First-principles data

Task: estimate the r2SCAN result for Na2HgO2 in I4/mmm, #139.
Answer: formation energy per atom -1.22 eV per atom

Task: estimate the PBE result for Mo2AsN in P-6m2, #187 (remark: doubtful: it includes the strain energy of another functional's geometry).
Answer: formation energy per atom -0.18 eV per atom

Task: estimate the PBEsol result for half-Heusler ScAuSn in F-43m.
Answer: formation energy per atom -0.83 eV per atom

Task: estimate the r2SCAN+rVV10+SOC result for Ag2InAu in P4/mmm, #123.
Answer: formation energy per atom -0.12 eV per atom

Task: estimate the LDA result for SrMg2As2 in P-3m1, #164.
Answer: formation energy per atom -1.00 eV per atom

Task: estimate the PBEsol result for TaTi2B6 in R-3m, #166.
Answer: formation energy per atom -1.03 eV per atom

Q: What does PET-OMAD-S (machine-learned potential) give for InCuS2 in P3m1?
A: The formation energy per atom is -0.43 eV per atom.
Experimentally, InCuS2 (I-42d) has a formation enthalpy of -221.7 kJ/mol.

Task: estimate the PBEsol result for VWSi4 in Cmmm, #65.
Answer: formation energy per atom -0.50 eV per atom

Task: estimate the revTPSS result for ordered Hg0.5Zn0.5S in P63mc, #186 (remark: doubtful: it includes the strain energy of another functional's geometry).
Answer: formation energy per atom -0.36 eV per atom

Q: What does LDA give for ordered Mg0.5Zn0.5Se in R3m, #160?
A: The formation energy per atom is -0.93 eV per atom.

Task: estimate the r2SCAN result for CdInAlO4 in R3m (remark: doubtful: it includes the strain energy of another functional's geometry).
Answer: formation energy per atom -2.15 eV per atom

Task: estimate the PET-OMat-S+D3(BJ) (machine-learned potential) result for AgZnPS4 in I-4.
Answer: formation energy per atom -0.44 eV per atom